First-principles data

Ba3Sn2O5S2 (I4/mmm) / r2SCAN+rVV10 / electron effective mass for density of states calculations 0.25 m0 / hole DOS mass 4.88 m0 / minimum energy separation to the next conduction band for states near the CBM 2.11 eV / minimum directional electron effective mass 0.18 m0 / electron effective mass in the heaviest direction 0.30 m0 / energy separation between the CBM and the opposite-spin conduction band edge 0.00 eV
GdCuO2 (R-3m) / r2SCAN+U / formation energy per atom -2.58 eV per atom
La2NiO4 (Immm) / r2SCAN+U / atomic volume 14.5 Å³ per atom; vs measured: La2NiO4 (Cmce): volume = 13.47 Å³/atom (diffraction)
Zn3Sn4O7 (Cmc21) / r2SCAN with independent particles and HSE06's gap, at long wavelengths / long-wavelength birefringence in the independent-particle approximation 0.021 / static refractive index in the independent-particle approximation 2.17